rhombohedral Zr8O13 [R-3] by PBE → density 5.055 g/cc, ⟨dNN⟩ 2.107 Å, a-axis lattice constant 8.405 Å, lattice parameter c 15.10 Å, d_avg (Zr site to first-shell neighbours) 2.172 Å
ZrSi3Ge4 [P3m1] by PBEsol → density 4.238 g/cc, ⟨dNN⟩ 2.427 Å, a-axis lattice constant 3.935 Å, lattice parameter c 27.23 Å, mean distance d_avg of the 4 nearest atoms from the Zr site 2.632 Å
monoclinic TiSiN2O [Cc] by PBEsol → density 2.828 g/cc, ⟨dNN⟩ 1.710 Å, a-axis lattice constant 9.543 Å, b 5.806 Å, lattice parameter c 5.086 Å, lattice angle β of the conventional cell 90.10 degrees
monoclinic Pt3PdGe4 [Pm] by PBE → density 12.13 g/cc, ⟨dNN⟩ 2.512 Å, a-axis lattice constant 5.821 Å, b 3.725 Å, lattice parameter c 6.204 Å, lattice angle β of the conventional cell 90.08 degrees
Mg2Cu3O5 [I-4m2], at 12 GPa by PBE → density 5.322 g/cc, ⟨dNN⟩ 1.931 Å, mean distance d_avg of the 4 nearest atoms from the Cu site 1.930 Å
tetragonal HfGeO4 [I4_1md] by PBE → density 7.665 g/cc, ⟨dNN⟩ 1.935 Å, a-axis lattice constant 6.634 Å, lattice parameter c 6.205 Å, mean distance d_avg of the 6 nearest atoms from the Ge site 1.957 Å
HfFe2 [Fd-3m] by PBEsol → density 11.70 g/cc, ⟨dNN⟩ 2.582 Å, a-axis lattice constant 6.906 Å, mean distance d_avg of the 16 nearest atoms from the Hf site 2.895 Å; vs experiment: a = 7.02 Å
PdIn [Pm-3m], -1% uniaxial strain along [110] by PBEsol → density 10.79 g/cc, ⟨dNN⟩ 2.798 Å, min. In–1NN distance 2.798 Å, longest In bond length in the first coordination shell 2.816 Å, average transverse strain 0.376 %
cubic CoMnS [F-43m] by PBEsol → density 6.337 g/cc, ⟨dNN⟩ 2.316 Å, a-axis lattice constant 5.348 Å, mean distance d_avg of the 4 nearest atoms from the S site 2.316 Å
monoclinic NiPt3GeSi3 [Pm] by r²SCAN → density 11.33 g/cc, ⟨dNN⟩ 2.377 Å, a-axis lattice constant 5.526 Å, b 3.566 Å, lattice parameter c 5.957 Å, lattice angle β of the conventional cell 90.05 degrees
orthorhombic Ti2SrBaO6 [Amm2] by PBE → density 5.388 g/cc, ⟨dNN⟩ 2.120 Å, a-axis lattice constant 7.620 Å, b 3.111 Å, lattice parameter c 10.84 Å, mean distance d_avg of the 6 nearest atoms from the Ti site 2.017 Å
cubic SrF2, +2% (110) biaxial strain by PBEsol → density 4.252 g/cc, ⟨dNN⟩ 2.497 Å, min. F–1NN distance 2.497 Å, longest F bond length in the first coordination shell 2.537 Å, out-of-plane strain ε⊥ for the (110) orientation -1.675 %; vs experiment: unstrained SrF2 (Fm-3m): density = 4.24 g/cm³ (293 K)
InS [P63mc] by r²SCAN → density 4.410 g/cc, ⟨dNN⟩ 2.639 Å, a-axis lattice constant 3.945 Å, lattice parameter c 8.207 Å, shortest In–X distance (X any atom) 2.639 Å; vs experiment: InS (orthorhombic, Pnnm): density = 5.2 g/cm³ (298 K)
rhombohedral PbCdSeTe [R3m] by PBE → density 7.462 g/cc, ⟨dNN⟩ 3.008 Å, a-axis lattice constant 4.364 Å, lattice parameter c 21.30 Å, mean distance d_avg of the 6 nearest atoms from the Pb site 3.179 Å
Re4Ag [I4/mmm] by PBEsol → density 18.90 g/cc, ⟨dNN⟩ 2.704 Å, a-axis lattice constant 2.746 Å, lattice parameter c 19.86 Å, mean distance d_avg of the 14 nearest atoms from the Re site 2.906 Å
tetragonal V2NdCaO5 [P4/mmm] by PBEsol → density 5.874 g/cc, ⟨dNN⟩ 2.055 Å, a-axis lattice constant 3.804 Å, lattice parameter c 7.152 Å, mean distance d_avg of the 12 nearest atoms from the Ca site 2.713 Å